WMnIr2 [P4/mmm] by r²SCAN -> bulk modulus K 250 GPa
CaSnTeO6 [P312, trigonal] by r2SCAN+rVV10 -> bulk modulus K 112 GPa
D022 NbAl3 [I4/mmm] by HSE06 -> calculated band gap Eg 0.00 eV; vs expt.: NbAl3 (phase not stated): band gap = 0 eV (metallic, no gap)
Ti3Au2B4(0001) surface [P-3m1, trigonal] by r²SCAN (remark: on (0001), next to Au) -> energy barrier for dissociating gaseous H2O on the surface (r²SCAN) 1.50 eV, r2SCAN H2O* dissociation barrier 1.76 eV, DFT-r2SCAN transition-state energy for bond cleavage in H2O 1.50 eV
ThRh2As [Pnma] by r2SCAN+rVV10 -> mean atomic volume 18.3 Å³/atom
Heusler YAu2In(110) surface by the study of adsorption in BEEF-vdW (on RPBE's structures) -> BEEF-vdW ensemble uncertainty in the H adsorption energy 0.13 eV, BEEF-vdW ensemble uncertainty in the S adsorption energy 0.24 eV, BEEF-vdW ensemble uncertainty in the adsorption energy difference between H and S 0.19 eV
Zr24IrO47 [P1, triclinic] by r²SCAN -> G 80 GPa, E-modulus 211 GPa
Mg5Zn21Ga2Se28 [Cm, monoclinic] by r2SCANh -> mean atomic volume 23.5 Å³/atom
BiSbSiO6(0001) surface [P312, trigonal] by r²SCAN -> ionization potential (IP) 5.33 eV
Zr12Co4As13 [P-3m1, trigonal] by r²SCAN (remark: the magnetic order is undecided) -> net magnetization 0.04 Bohr magnetons per atom
wurtzite cadmium(II) oxide(10-10) surface, on: cation by r²SCAN (remark: with the NH3 split) -> Ead of NH3 on a metal(loid) cation -1.10 eV
Co23OsPt8(100) surface [Amm2, orthorhombic] by r²SCAN -> surface formation energy 2.11 J/m^2
GaSiCN [P3m1] by r²SCAN -> mean atomic volume 10.8 Å³/atom
CuPdO2(101) surface [Pmmm, orthorhombic] by PET-MAD, on structures that it relaxed and DFT didn't (remark: on (101), next to Cu and O) -> H2 dissociation barrier starting from the gas-phase molecule, with energies and relaxed structures from a machine-learned interatomic potential 0.73 eV, transition-state energy for H2 dissociation (MLIP energies and geometries) 0.73 eV, MLIP energy of adjacent coadsorbed H2 fragments (MLIP-relaxed structures) -0.08 eV
Hg5Ga16Ge3As24 [Pmm2, orthorhombic], slab: large by r²SCAN (remark: −0.83 eV on another face) -> E_ads(H) − E_ads(O) (r2SCAN) -1.14 eV
Nd3WO6(BO3) [P6_3, hexagonal] by r²SCAN (remark: 4f moments left out) -> net magnetization 0.00 Bohr magnetons per atom
HfSnO3 [P2_1/c, monoclinic] by HSE06 -> calculated minimum direct band gap 3.09 eV, calculated band gap with SOC 2.93 eV
K6Na3Al3Sb2As4 [Ibam, orthorhombic] by HSE06 with spin-orbit coupling -> proportion of Rashba-type spin texture at the CB edge calculated with HSE06 0.00 %, HSE06 VBM valley splitting 0.000 meV, difference between the minimum direct gap and the fundamental gap (HSE06+SOC) 0.09 eV
zinc-blende palladium monohydride by r²SCAN -> bulk modulus K 160 GPa; vs expt.: PdH (Fm-3m): bulk modulus = 187 GPa (polycrystal, X-ray diffraction in a diamond anvil cell)
Rb2Cu2TeS [Pmmn] by r²SCAN -> mean atomic volume 34.4 Å³/atom
In5Ga3O12 [P63/mmc], (11-20) surface by r²SCAN -> surface formation energy 1.33 J/m^2
Sr2LaAlO5 [Ima2, orthorhombic] by r2SCAN+U ΔSCF -> Stokes shift of the Ce³⁺ emission 0.44 eV
HoRh2P2 [I4/mmm, tetragonal] by r²SCAN -> G 81 GPa, E-modulus 213 GPa
TaNbBC [Cmcm] by r²SCAN -> mean atomic volume 11.4 Å³/atom
Sc3Hf2Si3(10-10) surface [P6_3/mcm, hexagonal] by r²SCAN -> surface formation energy 1.70 J/m^2
YPt2B(11-20) surface [P6_222, hexagonal] by r²SCAN -> WF 3.96 eV
NiHf(BO3)2 [R-3], (01-12) surface by r2SCAN+U -> ionization potential (IP) 7.95 eV
KCuBeTiSe3S [Ama2, orthorhombic] by r²SCAN -> net magnetization 0.00 Bohr magnetons per atom
Ag5Hg2In5(SO4)12 [P2/m, monoclinic] by a learned potential, harmonic, on a structure that the potential relaxed and DFT didn't -> frequency of the softest zone-centre optic mode with a machine-learning interatomic potential (negative when imaginary) 26 cm^-1, highest Γ-point phonon frequency without LO-TO splitting (machine-learning potential) 1304 cm^-1, lowest cell-doubling zone-boundary phonon frequency (MLIP, imaginary modes shown as negative) 17 cm^-1, largest imaginary phonon frequency from a machine-learning potential (given as negative, 0 if none) 0 cm^-1, upper limit of the phonon spectrum predicted by an ML potential 1317 cm^-1, ⟨ωph⟩ (ML potential) 481 cm^-1
Ti8Ga5C4 [P-6m2] by r²SCAN -> mean atomic volume 14.0 Å³/atom
CdV7F16(110) surface [Immm, orthorhombic] by r2SCAN+U -> surface formation energy 0.88 J/m^2
Ni5Ta3O12 [R-3, rhombohedral] by r²SCAN -> bulk modulus K 176 GPa